DFT results

AgCl3Cu2 (I-4m2, tetragonal) by DFT (PBEsol) → density ρ 4.604 g/cm^3, average nearest-neighbor distance ⟨dNN⟩ 2.335 Å, lattice parameter a 3.770 Å, unit cell dimension c 17.32 Å, average nearest-neighbor distance at the 4-coordinate Cl site 2.379 Å
Cd2HgSTe2 (P3m1, trigonal) by Stillinger-Weber (force field) → bulk modulus 48 GPa
WC-type molybdenum phosphide by WC → V/N 14.3 A^3/atom; vs expt.: volume = 14.35 Å³/atom (diffraction)
ordered Mg0.5Cd0.5S (R-3m, rhombohedral), -0.8% uniaxial strain parallel to [11-20] by GLLB-SC → orientationally averaged effective hole mass (harmonic average) 0.830 m_0